Computed values

We ran rVV10 on Li₂ZnSnSe₄ (No. 7) and found that its ΔE_f is -0.80 eV/atom.
When Cd₄As₂I₃ (No. 205) is calculated with vdW-DF3-opt2, the ΔE_f is -0.34 eV/atom.
We ran rVV10 on orthorhombic ZnGeN2 (Pna21) and found that its ΔE_f is -0.21 eV/atom.
When Ni₂MnIn (No. 225) is calculated with B3LYP, the ΔE_f is -0.24 eV/atom. Experimentally, it has a formation enthalpy of -98 kJ/mol, or -0.254 eV per atom (give or take 0.021, by direct reaction calorimetry).